DFT results

With r2SCAN+U+rVV10, we obtain for Fe₂MgRbBr₈ [No. 1] an electron effective mass of 12.00 m_e. With r²SCAN, we obtain for NbAuS₂ [No. 187] an interband onset of 0.88 eV, a sunlight absorbed by an opaque piece of 59 %, a daylight through a 10 nm film of 35 %, a width of hyperbolic range of 0.00 eV and a mean interband ε2 from 800 to 2500 nm of 3.6. With r²SCAN, we obtain for CaLaCuAl7 [P4mm] an electrons per atom (filled shells, La 5d) of 2.3, a band centre from the Fermi level (filled shells, La 5d) of -2.43 eV, an electrons per atom (filled shells, La 4f) of 0.2, a band centre from the Fermi level (filled shells, La 4f) of -1.48 eV, an electrons per atom (filled shells, Cu 3d) of 9.7 and a band centre from the Fermi level (filled shells, Cu 3d) of -3.74 eV. With HSE06, we obtain for In₅CuTe₈ [No. 5] a computed band gap of 0.97 eV. In experiments on In5CuTe8 (alloy, I-42m), the band gap is 0.94 eV (UV-vis absorption). With r2SCAN+U, we obtain for MgMn2O(PO4)2 [Pnma] an other spins edge below the valence band top of 1.14 eV and an other spins edge above the conduction band bottom of 2.26 eV. Calculations on ordered Hf₀.₅Ti₀.₅Si [No. 11] with r²SCAN yield a plasma frequency of 2.61 eV, a rms Fermi velocity of 4.36 ×10⁵ m/s, a resistivity times mean free path of 32.2 ×10⁻¹⁶ Ω m², a lowest plasma frequency of 2.53 eV, a highest plasma frequency of 2.71 eV and a resistivity times mean free path along best axis of 29.6 ×10⁻¹⁶ Ω m². With r²SCAN, we obtain for AgCuLa₂ [No. 123] a shear modulus of 16.7 GPa, a Young's modulus of 45.3 GPa, a Poisson ratio of 0.36, a density of 7.20 g/cm³, a hydrostatic bulk modulus of 51.9 GPa and a universal anisotropy index of 0.45. Calculations on Hg₂AgTlCl₈ [No. 2] with r²SCAN yield a r2SCAN gap without the coupling of 0.97 eV.